We ran r²SCAN on monoclinic WSi2 in C2/c, no. 15 and found that its elastic shear modulus is 181 GPa and its Young's modulus (Y) is 432 GPa. Experimentally, WSi2 (I4/mmm) has a shear modulus of 204 GPa. Experimentally, WSi2 (tetragonal, I4/mmm) has a Young's modulus of 438 GPa.